Benchmark for triclinic La2W2O9

Formation energy. Experiment gives -3707 kJ/mol, or -2.955 eV/atom (formation enthalpy). Calculations give -3.076 eV/atom with r2SCAN+rVV10, -3.055 eV/atom with r2SCAN+D3(BJ)-ATM, -2.839 eV/atom with HSE06, -3.052 eV/atom with r2SCAN+D3(BJ), -2.853 eV/atom with PBEsol, -3.032 eV/atom with r²SCAN and -3.027 eV/atom with r2SCANh.

Volume. Experiment gives 13.37 Å³/atom (293 K, diffraction). Calculations give 13.67 Å³/atom with MACE-MPA-0+D3(BJ) (machine-learned potential), 13.56 Å³/atom with HSE06, 13.49 Å³/atom with r²SCAN, 13.42 Å³/atom with r2SCANh, 13.3 Å³/atom with PBEsol and 13.28 Å³/atom with r2SCAN+rVV10.